Ge3Si5 in Cm, +3% uniaxial strain along [100]
functional: PBE0
computed electronic band gap: 1.52 eV

Ni2In-type calcium hydride in P63/mmc
functional: PBE+D3(BJ)
remark: doubtful: it includes the strain energy of another functional's geometry
heat of formation: -0.60 eV atom⁻¹
experiment: CaH2 (orthorhombic, C29 type, Pnma): formation enthalpy -45.1 kcal/mol, or -0.652 eV/atom

Bi2GeSb2Te7 in P3m1
functional: vdW-DF-cx
computed minimum vertical band gap: 0.292 eV

MgCrBO4 in Ccc2
functional: DFT-r2SCAN
magnetic moment per atom: 0.00 μB per atom

Al3NPAs in P3m1, on the lattice of Ga3NPAs
functional: DFT (LDA)
mean nearest-neighbour distance: 2.152 Å
d_avg (Al site to first-shell neighbours): 2.239 Å

delta-tantalum nitride in Fm-3m
functional: DFT-PBEsol
cell volume per atom: 10.5 Å³/atom
experiment: TaN (P6/mmm): volume 11.31 Å³/atom (diffraction)

PPbTeY in P4/mmm
functional: DFT-PBE
lowest optical-branch frequency at the BZ center (negative for an imaginary mode): -63.33 cm^-1

MoNa2O6Ti in R3, -3% biaxial strain in the (0001) plane
functional: DFT (LDA)
cell volume per atom: 10.5 Å³/atom

AlGa2N3 in Cc, -2% biaxial strain in the (001) plane
functional: DFT-r2SCAN
computed electronic band gap: 3.06 eV
experiment: AlGa2N3 (alloy, P63mc): band gap 4.09 eV (film, photoluminescence peak)

1T-hafnium disulfide in P-3m1, +2% uniaxial strain along [11-20], other dimensions held
functional: PBE+D3(BJ)
lowest optical-branch frequency at the BZ center (negative for an imaginary mode): 145.8 cm^-1

MoSSe in P63mc, +2.4% biaxial strain in the (0001) plane, other dimensions held
functional: MACE-MPA-0+D3(BJ) (machine-learned potential)
remark: without LO-TO splitting
ω_max(Γ): 413 cm^-1
experiment: MoSSe (P3m1): highest zone-centre phonon 442 cm⁻¹ (film, 1 layer, 10 K, Raman)

CaSe6Sn2Sr in Fm-3m
functional: SevenNet-l3i5 (machine-learned potential)
compression modulus: 46 GPa

Cs2CuInBr6 in I4/mmm, -0.75% biaxial strain in the (110) plane
functional: DFT-PBE
conduction-band effective mass: 1.01 m0

Ga2TeSe in P3m1
functional: PBE+D3(BJ)
heat of formation: -0.41 eV atom⁻¹

bcc iron in Im-3m
functional: WC
electronic DOS in a window of about ±0.2 eV centered on the Fermi energy: 0.978 states/eV per atom
mean Fermi velocity ⟨vF⟩: 3.993 10⁵ m/s
spin polarization around the Fermi energy: 46.06 %
maximum spin magnetic moment on a single atom: 2.179 Bohr magnetons
experiment: ordered moment 2.2 μB (for Fe, polarized neutron diffraction)

InS, sheet, -1.6% uniaxial strain in its plane, at right angles to a shortest lattice vector
functional: DFT-PBE
mean nearest-neighbour distance: 2.535 Å
thickness excluding van der Waals radii: 5.203 Å
smallest first-neighbour distance of sulfur: 2.535 Å
first-shell S bond distance (max.): 2.544 Å
in-plane transverse strain: 0.485 %

WMoS2Se2 in Pm
functional: HSEsol
computed electronic band gap: 1.27 eV
experiment: WMoS2Se2 (alloy, P63/mmc): optical gap 1.74 eV (nanostructure, UV-Vis absorbance)

C2N3Ta2W3 in P3m1, +0.5% biaxial strain in the (0001) plane
functional: DFT-PBEsol
strain perpendicular to the (0001) plane: -0.206 %

Sr2HfTiO6 in P4/mmm
functional: DFT-PBEsol
conduction-band effective mass: 0.64 m0

GeSi3 in Cm, -0.75% uniaxial strain along [100]
functional: GLLB-SC
computed minimum vertical band gap: 1.040 eV

C14 ScFe2 in P63/mmc, -3% biaxial strain in the (10-10) plane, other dimensions held
functional: DFT-PBE
computed electronic band gap: 0.00 eV

C3Ge2Sn in Cm
functional: DFT (LDA)
remark: doubtful
conduction-band effective mass: 0.32 m0

Cl6InK3 in Fm-3m
functional: DFT-r2SCAN
cell volume per atom: 31.8 Å³/atom
experiment: Cl6InK3 (P21/c): volume 27.65 Å³/atom (295 K, diffraction)

Cu2CrSiO5 in P4/nmm
functional: DFT-r2SCAN
magnetic moment per atom: 0.22 μB per atom